| Crystal | Space group | System | Method | Remark | Result | expt. |
|---|---|---|---|---|---|---|
| hexagonal gallium(III) nitride | - | +4.5% shear strain between [1-100] and [11-20] | PET-MAD-S 1.6 (machine-learned potential) | without LO-TO splitting | highest optical phonon frequency at Γ 682 cm-1 | unstrained GaN (P63mc): highest zone-centre phonon = 692 cm⁻¹ (300 K, inelastic x-ray scattering) |
| RhAgCaH6 | F-43m, cubic | - | LMBJ | - | directional harmonic mean hole mass ⟨1/mh*⟩⁻¹ 1.415 m0 | - |
| AlCu2Ir | I4/mmm, tetragonal | - | MACE-MPA-0 (machine-learned potential) | - | ΔEf -0.25 eV/atom | - |
| Ni4AgNb | F-43m, cubic | - | optPBE-vdW | - | N(E) within ~0.2 eV of EF 0.716 states/eV per atom; polycrystalline shear modulus in the Voigt-Reuss-Hill approximation 84.91 GPa; VRH Young's modulus 221.1 GPa; C11 279.3 GPa; C12 139.9 GPa; C44 96.90 GPa | - |
| W2GaAlSc2O12 | P-3, trigonal | - | DD-r²SCANH | - | calculated minimum direct band gap 4.735 eV | - |
| HfZnS2O | Cc, monoclinic | - | LDA | - | polycrystalline transverse sound velocity 2.637 km/s; θD from the mean sound velocity 346.2 K | - |
| RaMgBiH | P3m1 | - | PET-MAD-S 1.6 (machine-learned potential) | without LO-TO splitting | highest optical phonon frequency at Γ 1047 cm-1 | - |
| ZnNa2KH5 | Immm, orthorhombic | - | PET-OMat-S (machine-learned potential) | - | K0 28 GPa | - |
| Cu2SrSiSe2Te2 | C2, monoclinic | on the lattice of BaCu2SiSe2Te2 | HSE06 | without LO-TO splitting | highest optical phonon frequency at Γ 406 cm-1 | - |
| Ga6As5N | P31m | - | PBEsol | - | atomic volume 20.3 Å3/atom | - |
| zinc-blende beryllium telluride | - | +2.4% biaxial strain in the (110) plane | PET-OMAD-S (machine-learned potential) | - | atomic volume 23.0 Å3/atom | - |
| B3N2P | Imm2 | -1% biaxial strain in the (100) plane | PET-MAD-S 1.6 (machine-learned potential) | - | isotropic average of the lattice thermal conductivity tensor at room temperature 142.7 W/m-K; average lattice thermal conductivity of the isotopically pure crystal at room temperature 158.1 W/m-K | - |